We ran PBEsol on gallium on the aluminum site in A15 AlV3 (doped with 12.5% gallium) and found that its maximum local spin moment is 0.185 μ_B.
When Mn3CdLi2O8 (R-3m) is calculated with PBE+U, the maximum local spin moment is 3.151 μ_B.
When Ga substituting for Si in willemite-II Si3N4 (I-43d) (1 in 12) is calculated with PBEsol, the maximum local spin moment is 0.070 μ_B.
When MnMgO2 (C2/m) is calculated with PBEsol+U, the maximum local spin moment is 4.596 μ_B.
When nitrogen on the oxygen site (next to 1 Hf and 2 Ti) in HfGeZrTiO8 (Pm) (doped with 12.5% nitrogen) is calculated with PBEsol (remark: doubtful), the maximum local spin moment is 0.272 μ_B.
When gadolinium trichloride(0001) surface (P6_3/m) (4.0 Å slab) is calculated with PBEsol, the maximum local spin moment is 6.781 μ_B.
We ran LAK on a neutral missing arsenic atom (site 1 of 6) in Al12As9SbP2 (Pm) (24-site supercell) and found that its maximum local spin moment is 0.104 μ_B.
When a sheet of CrI2Cl is calculated with r²SCAN, the maximum local spin moment is 2.917 μ_B.
When CuBaF4(010) surface (Cmc2_1) (21.4 Å slab) is calculated with PBEsol (remark: doubtful), the maximum local spin moment is 0.736 μ_B.
We ran LDA on a two-dimensional structure of Bi2MnSe2Te2 (R-3m) (layer count 2) and found that its maximum local spin moment is 4.656 μ_B.
When carbon on the nitrogen site (site 4 of 4) in GeSi2N4 (R3m) (1 of 16 replaced) is calculated with r²SCAN, the maximum local spin moment is 0.339 μ_B.
When TiAgCs2F6 (Fm-3m) is calculated with LDA, the maximum local spin moment is 0.735 μ_B.
In the lab, MnGe (P213) shows an ordered moment of 1.83 μB (B20 cubic, for Mn, 10 K, neutron powder diffraction). We ran PBEsol on manganese monogermanide (P2_13) and found that its maximum local spin moment is 2.072 μ_B.
When VTiO4 (Cm) is calculated with r2SCAN+rVV10, the maximum local spin moment is 1.027 μ_B.
Experimentally, CuCrS2 (R3m) has an ordered moment of 2.37 μB (for Cr, by neutron diffraction). When copper chromium disulfide (R3m) is calculated with r²SCAN, the maximum local spin moment is 2.760 μ_B.
We ran r²SCAN on szomolnokite (H2FeSO5) (C2/c) (remark: not the ground state) and found that its maximum local spin moment is 3.674 μ_B.
We ran HSE06 on a two-dimensional structure of chromic bromide and found that its maximum local spin moment is 3.121 μ_B.
We ran PBEsol on CoMgF4(010) surface (Cmmm) (6.6 Å slab) and found that its maximum local spin moment is 2.609 μ_B.
We ran PBE on TmNaO2(001) surface (I4_1/amd) (7.7 Å slab) and found that its maximum local spin moment is 1.781 μ_B.
We ran PBE on VCrCl6 (R3) and found that its maximum local spin moment is 2.729 μ_B.
When CrTaN2 (P3m1) is calculated with HSE06, the maximum local spin moment is 2.493 μ_B.
In the lab, KCrF3 (C2/m) shows an ordered moment of 3.34 μB (for Cr, at 10 K, by neutron diffraction, on a polycrystal). We ran HSE06 on potassium trifluorochromate(II) (C2/m) and found that its maximum local spin moment is 3.745 μ_B.
Experiment gives Mn2Rb3Cl7 (I4/mmm) an ordered moment of 4.3 μB (Sr3Ti2O7 type, for Mn, along c, precipitated from solution, neutron diffraction). We ran r²SCAN on Mn2Rb3Cl7 (I4/mmm) and found that its maximum local spin moment is 4.550 μ_B.
We ran r2SCAN+rVV10 on Co2BaAs2(101) surface (I4/mmm) (7.3 Å slab) (remark: doubtful) and found that its maximum local spin moment is 1.089 μ_B.
When a neutral missing oxygen atom (site 3 of 3) in lithium chromate(V) (Pmn2_1) (32-site supercell) is calculated with PBEsol (remark: doubtful), the maximum local spin moment is 2.181 μ_B.
We ran PBEsol on rutile molybdenum(IV) oxide and found that its maximum local spin moment is 1.556 μ_B.
When TiAlO3 (R3c) is calculated with HSE06, the maximum local spin moment is 0.703 μ_B.
When SrPbNiWO6 (F-43m) is calculated with HSE06, the maximum local spin moment is 1.739 μ_B.
When germanium on the indium site (4-fold site) in In2CS (R3m) (1 of 14 replaced) is calculated with PBE, the maximum local spin moment is 0.128 μ_B.
When TiBrCl(100) surface (P4/nmm) (4.6 Å slab) is calculated with PBE, the maximum local spin moment is 1.655 μ_B.
When ilmenite nickel titanium trioxide(0001) surface (R-3) (18.1 Å slab) is calculated with PBEsol, the maximum local spin moment is 1.446 μ_B.
When a neutral missing germanium atom (site 6 of 9) in ordered Ge0.75Si0.25 (P3m1) (48-site supercell) is calculated with LDA, the maximum local spin moment is 0.000 μ_B.